{"formula": "ZrAs₂O₆F₂", "sg": "P3̄m1", "case": "uniaxially strained by +2.4% along [0001]", "xc": "B1WC", "theoretical VBM–CBM gap [eV]": 5.65}
{"formula": "Nb₂BaO₆", "sg": "Pmma", "xc": "r2SCAN meta-GGA", "atomic volume [A^3/atom]": 14.1, "experiment": "Nb2BaO6 (P21/c): volume = 13.86 Å³/atom (diffraction)"}
{"formula": "InCuGeS₄", "sg": "I4̄", "xc": "HSE06 hybrid DFT", "theoretical min. direct gap [eV]": 2.548}
{"formula": "CoLaGe", "sg": "P4/nmm", "case": "magnetic moments reversed on every other (100) plane", "xc": "DFT (PBEsol)", "remark": "doubtful", "density of states within about 0.4 eV of the Fermi energy [states/eV per atom]": 0.773, "largest local magnetic moment (spin contribution) [μB]": 0.446}
{"formula": "CaGe₂S₃", "sg": "P3̄m1", "xc": "DFT (PBEsol)", "remark": "doubtful", "average high-frequency dielectric constant": 13.39, "long-wavelength index of refraction (isotropic average)": 3.659}
{"formula": "WTi₄N₅", "sg": "I4/mmm", "xc": "SCAN+rVV10", "theoretical VBM–CBM gap [eV]": 0.00}
{"formula": "InFeGaF6", "sg": "C2", "xc": "r2SCAN meta-GGA", "remark": "doubtful", "theoretical VBM–CBM gap [eV]": 1.21}
{"formula": "CuIn5", "sg": "P4/mmm", "xc": "SevenNet-0 (machine-learned potential)", "atomic volume [A^3/atom]": 24.3}
{"formula": "GaNa₃I₄", "sg": "I4/mmm", "case": "uniaxially strained by -1.5% along [110]", "xc": "PET-OMat-S (machine-learned potential)", "strain energy [meV atom⁻¹]": 0.464, "uniaxial stress (tension positive) [GPa]": -0.281}
{"formula": "AuAg5Sn6", "sg": "P-3m1", "xc": "r2SCAN meta-GGA", "density of states within about 0.4 eV of the Fermi energy [states/eV per atom]": 0.344}
{"formula": "OsReO6", "case": "sheet, +3.2% biaxial strain in its plane", "xc": "DFT-LDA", "remark": "doubtful", "workfunction [eV]": 6.39}
{"formula": "Pb3ZrTiRuO9", "sg": "Amm2", "case": "-1.2% biaxial strain in the (100) plane", "xc": "r2SCAN meta-GGA", "cell length a [Å]": 4.058, "b [Å]": 5.619, "unit-cell parameter c [Å]": 17.06, "volumetric mass density [g cm⁻³]": 8.586, "mean distance to the closest neighbouring atom [Å]": 2.056, "min. Zr–1NN distance [Å]": 2.018}
{"formula": "TiHf₃S₈", "sg": "R3̄m", "xc": "HSE06+D3(BJ)", "theoretical min. direct gap [eV]": 1.298}
{"formula": "In₄Pd₄Co₄Zr₃Hf", "sg": "P4̄3m", "xc": "r2SCAN meta-GGA", "E_f [eV per atom]": -0.52}
{"formula": "Ti2Pt3", "sg": "Cmcm", "xc": "EAM (force field)", "arithmetic mean of the Voigt and Reuss shear moduli [GPa]": 41.12, "aggregate Young's modulus Y (VRH) [GPa]": 115.1, "Voigt-Reuss-Hill Poisson ratio ν_VRH": 0.399, "longitudinal acoustic velocity (polycrystalline average) [km s⁻¹]": 4.157, "transverse acoustic velocity v_T in polycrystalline form [km s⁻¹]": 1.703, "θ_D from elastic constants [K]": 228.0}
{"formula": "RuCoYGe₂", "sg": "I4̄m2", "xc": "WC", "density of states within about 0.2 eV of the Fermi energy [states/eV per atom]": 0.435}
{"formula": "MoZrTi₂Se₈", "sg": "C2/m", "case": "biaxial ε_∥ = +1.5%, (100) plane", "xc": "r2SCAN+rVV10", "net magnetic moment μ [μB/atom]": 0.18}
{"formula": "NpCl₃", "sg": "P6₃/m", "case": "uniaxially strained by +1.5% along [0001]", "xc": "MACE-MPA-0 (machine-learned potential)", "atomic volume [A^3/atom]": 26.0, "experiment": "unstrained NpCl3 (P63/m): volume = 25.36 Å³/atom (diffraction)"}
{"formula": "rock-salt BaS", "case": "biaxial ε_∥ = +2.4%, (111) plane", "xc": "MACE-MPA-0 (machine-learned potential)", "strain energy [meV atom⁻¹]": 9.085, "average of the two in-plane principal stresses (tension taken as positive) [GPa]": 1.762}
{"formula": "GdNi4In", "sg": "F-43m", "case": "on the lattice of UNi4In", "xc": "HSE06 hybrid DFT", "remark": "doubtful", "density of states within about 0.2 eV of the Fermi energy [states/eV per atom]": 0.468, "spin polarisation in the vicinity of the Fermi level [%]": 8.95, "largest local magnetic moment (spin contribution) [μB]": 7.116}
{"formula": "GaOs₂W", "sg": "P4/mmm", "xc": "DFT (PBEsol)", "wavenumber of the lowest-lying optical phonon at the Brillouin zone centre (negative if imaginary) [cm⁻¹]": 125.7}
{"formula": "Ni₄Ge", "sg": "P1̄", "xc": "HSE06 hybrid DFT", "density of states within about 0.2 eV of the Fermi energy [states/eV per atom]": 0.543}
{"formula": "bridgmanite (MgSiO₃)", "sg": "Pnma", "xc": "SG4", "θ_D from elastic constants [K]": 1049, "experiment": "Debye temperature = 1094 K (perovskite, from elastic constants, from room-temperature mean sound velocity)"}
{"formula": "Al6AsP5", "sg": "Cm", "xc": "LAK", "remark": "doubtful", "m_e* [m_e]": 0.34}